Simulation summary

Formula; Space group; System; Functional; Remark; Result; lab value
ReRu9; P-6m2, No. 187; -0.5% biaxial strain parallel to (0001); MACE-MPA-0 (machine-learned potential); -; "energy relative to the unstrained cell 1.659 meV/atom; mean in-plane stress, positive in tension -3.842 GPa"; -
Ca2CuS3; P-6; -; DFT (PBE); -; volume 27.7 Å³ per atom; -
CdSnSi2O6; C2/c, No. 15; -2.4% biaxial strain parallel to (001); TPSS; -; hole mass (harmonic mean over directions) 1.248 m_e; -
HfSiO4; P-42_1m, No. 113; -; SevenNet-0 (machine-learned potential); -; volume 10.3 Å³ per atom; HfSiO4 (I41/amd): volume 10.73 Å³/atom (diffraction)
PbBi2Se4; -; sheet, +1% uniaxial strain in its plane, at right angles to a shortest lattice vector; WC; -; electron effective mass 0.11 electron masses; -
TiSi2C2Sn; P3m1; -; rSCAN; -; magnetic moment 0.07 μB per atom; -
L11 NiCu; -; -2.4% biaxial strain parallel to (0001); DFT (r2SCAN); -; computed band gap 0.00 eV; -
Al5InWO12; P1; +1% biaxial strain in the (001) plane; HSE06@PBE; -; computed smallest direct gap 4.873 eV; -
BAs; P6_3mc, No. 186; using the BP cell parameters; DFT-LDA; -; computed band gap 0.44 eV; unstrained BAs (zincblende, F-43m): band gap 1.83 eV (single crystal, UV-Vis transmission)
CoPt; Pm-3m, No. 221; -; PET-OMat-S (machine-learned potential); -; volume 13.6 Å³ per atom; CoPt (P4/mmm): volume 13.34 Å³/atom (diffraction)
ilmenite-type SnMnO3; -; -; DFT-LDA; not the ground state; magnetic moment 1.00 μB per atom; -
RuPdNi2Si2Ge2; Pm, No. 6; -; DFT-LDA; -; density of states within about 0.2 eV of the Fermi level 0.277 states/eV per atom; -